hexagonal dilithium peroxide
functional: r2SCAN
shear modulus: 58 GPa
Young's modulus: 140 GPa

KFeO2 (potassium monoferrite) (No. 61)
functional: r2SCAN+U
largest atomic moment: 3.68 μB
magnetisation: 0.00 T
lead of parallel spins over the best other order: -312 meV per magnetic atom
lab value: ordered moment = 3.91 μB (for Fe)

TiSn9O20(11-1) surface (No. 12)
functional: r2SCAN
surface energy: 1.4 J/m²

CuGaCl4 (No. 112), temperature: 300, bands: hse06, carriers: electrons, doping: 19
functional: r2SCAN's bands fitted to HSE06's (with spin-orbit coupling)
band gap of the bands used, in HSE06 with spin-orbit coupling: 3.78 eV

CdTiSnS4Cl2 (No. 156)
functional: r2SCAN+rVV10
energy of formation: -1.1 eV per atom

Ac2O3 (actinium sesquioxide) (No. 12), temperature: 300
functional: Boltzmann equation in r2SCAN
mean lattice thermal conductivity in r2SCAN at 300 K: 1.62 W/(m K)
lattice thermal conductivity in its worst direction at 300 K by the Boltzmann equation in r2SCAN: 1.30 W/(m K)
ratio of the best direction's lattice thermal conductivity to the worst's at 300 K by the Boltzmann equation in r2SCAN: 1.53
mean width of the phonons, as a share of their frequency, at 300 K by the Boltzmann equation in r2SCAN: 5.05 %
share of the lattice thermal conductivity that is tunnelling between modes at 300 K by the Boltzmann equation in r2SCAN: 24.79 %

KSi2As3 (C2/c), temperature: 300, mass of: K, mass: 133.0
functional: Boltzmann equation in r2SCAN, with K's mass set to 133
share of the lattice thermal conductivity that is tunnelling between modes at 300 K by the Boltzmann equation in r2SCAN, with one element's mass changed: 22.12 %
share of the heat-carrying phonons' scattering that is by four-phonon collisions at 300 K by the Boltzmann equation in r2SCAN, with one element's mass changed: 16.2 %
free path beyond which half of the heat is carried at 300 K by the Boltzmann equation in r2SCAN, with one element's mass changed: 6.2 nm
lattice thermal conductivity along a at 300 K by the Boltzmann equation in r2SCAN, with one element's mass changed: 1.60 W/(m K)
lattice thermal conductivity along b at 300 K by the Boltzmann equation in r2SCAN, with one element's mass changed: 1.60 W/(m K)
lattice thermal conductivity along c at 300 K by the Boltzmann equation in r2SCAN, with one element's mass changed: 0.38 W/(m K)

Ag2Pb2Te2Se (No. 166)
functional: HSE06
theoretical least direct gap: 1.08 eV

MgCdTe2 (No. 115)
functional: HSEsol
remark: without LO-TO splitting
top optical phonon: 260 cm⁻¹

AlP (aluminum monophosphide) (No. 186)
functional: r2SCAN+rVV10
volume: 20 Å³ per atom

MgTa2O6 (P42/mnm)
functional: r2SCAN
energy of formation: -3.1 eV per atom

SrSnO3 (strontium tin oxide) (No. 63), (130) facet
functional: r2SCAN
ionization potential: 4.7 eV
lab value: SrSnO3 (Pnma): ionisation energy = 7.923 eV (film, 11 nm, in situ UPS)

PbSnC4N2H16I6 (No. 1)
functional: optB86b-vdW
net moment: 0.0 μB per atom

ZrSnS(100) surface (No. 129)
functional: r2SCAN+rVV10
work function: 4.6 eV

CuAgP4 (No. 14)
functional: r2SCAN
bulk modulus: 86 GPa

Y3VO6 (No. 148)
functional: r2SCAN+U
energy of formation: -3.6 eV per atom